hexagonal close-packed ruthenium, (10-10)-plane biaxial strain: +1.5% / PET-OMAD-S (machine-learned potential) / atomic volume: 13.6 Å^3/atom [experiment: unstrained Ru (P63/mmc): volume = 13.57 Å³/atom (diffraction)]
B1 lithium chloride, 3 GPa / r²SCAN / atomic volume: 15.4 Å^3/atom [experiment: LiCl (Fm-3m) at ambient pressure: volume = 17.00 Å³/atom (diffraction)]
Sn3Zn3Pt4 in P2/m / PET-OMAD-S (machine-learned potential) / lowest q = 0 optical phonon frequency ν_opt (minus sign if imaginary): 43.95 cm-1
AlGaInN3 in P3m1, [11-20] axis strained uniaxially by +1.2% / PBEsol / atomic volume: 12.4 Å^3/atom
Pt3CoSi4 in Pm, +1.5% shear, axes [010] and [001] / r²SCAN / D(E) averaged from about 0.2 eV below to about 0.2 eV above EF: 0.247 states/eV per atom
NiCoPd2O4 in P2/m / PBEsol / D(E) averaged from about 0.2 eV below to about 0.2 eV above EF: 0.532 states/eV per atom / DOS spin polarization near EF: 47.70 % / maximum local spin moment: 0.586 μ_B
CdCr3Ni8O16 in P-4m2 / PBE+U / lattice constant a: 5.948 angstrom / cell parameter along the c axis: 8.515 angstrom
TaSb2BiO10 in Amm2, in the unit cell of TaSb2VO10 / PBEsol / average nearest-neighbor distance: 1.895 angstrom / ⟨d⟩ from the Bi site to its 5 NNs: 2.017 angstrom
Mn2AsCl in P4mm / HSEsol / magnetic moment: 0.00 μB per atom
MoTi3Si8 in C222, (001)-plane biaxial strain: +1% / PBEsol / distance from Si to its farthest first-shell neighbor: 3.205 angstrom / out-of-plane strain ε⊥ for the (001) orientation: -0.328 %
FeVP2S6 in C2 / rVV10 / atomic volume: 19.5 Å^3/atom
LiBSe2 in Cm, 5 GPa / PBEsol / lattice constant a: 7.149 angstrom / lattice parameter b: 3.249 angstrom / cell parameter along the c axis: 6.011 angstrom / ρ: 4.385 g/cm^3 / average nearest-neighbor distance: 2.049 angstrom / shortest Li–neighbor distance in the first coordination shell: 2.457 angstrom